DFT results

MgBe2Se3 (Cmc21, No. 36) by r2SCAN+rVV10 => volume 19.7 Å^3/atom
GaAlSbAs (R3m, No. 160) by r2SCAN+rVV10 => volume 25.8 Å^3/atom
CsErZnTe3 (Cmcm, No. 63) by HSEsol => volume 34.9 Å^3/atom [lab value: volume 35.01 Å³/atom (153 K, diffraction)]
Sc2SeS2 (Immm) by HSE06+D3 => volume 21.6 Å^3/atom
Mn3FeGe2 (Ibam, No. 72) by r²SCAN => volume 14.6 Å^3/atom
chalcopyrite AgAlS2 (I-42d) by HSE06+D3 => volume 20.5 Å^3/atom [lab value: volume 20.80 Å³/atom (diffraction)]
La7Ir5 (C2/m, No. 12) by r²SCAN => volume 28.0 Å^3/atom
Ba2MgMoO6 (Fm-3m) by r2SCAN+U => volume 13.3 Å^3/atom
Lu2CoGe2 (C2/m, No. 12) by r²SCAN => volume 18.3 Å^3/atom
SbTe5 (P2/m, No. 10) by optB86b-vdW => volume 31.8 Å^3/atom
TiV3Zn2C2 (P3m1, No. 156) by r²SCAN => volume 12.2 Å^3/atom
MnIr2 (Cm, No. 8) by r2SCAN+rVV10 => volume 13.9 Å^3/atom
A15 V3Ir by r²SCAN => volume 13.4 Å^3/atom [lab value: volume 13.70 Å³/atom (diffraction)]
Li3Pd4 (R-3, No. 148) by r2SCAN+rVV10 => volume 13.2 Å^3/atom
NiAuBi2 (P-3m1, No. 164) by LDA => volume 21.3 Å^3/atom
Fe8Ga2Si (C2/m, No. 12) by r²SCAN => volume 12.1 Å^3/atom
Zr6Co2N (C2/m, No. 12) by r²SCAN => volume 18.0 Å^3/atom
HfTeO5 (C2/c, No. 15) by r2SCAN+rVV10 => volume 12.4 Å^3/atom
tsumoite (BiTe) by rev-vdW-DF2 => volume 34.9 Å^3/atom [lab value: volume 33.94 Å³/atom (diffraction)]
LiNiAsO4 (Imma) by r2SCAN+U => volume 9.6 Å^3/atom
spinel MgIn2O4 (Fd-3m) by r2SCAN+U => volume 12.8 Å^3/atom
Y2ReAl3 (R-3m, No. 166) by r²SCAN => volume 19.4 Å^3/atom
Ta2NbAu2 (I4/mmm, No. 139) by r²SCAN => volume 17.6 Å^3/atom
matlockite-type GdOCl by r²SCAN => volume 17.4 Å^3/atom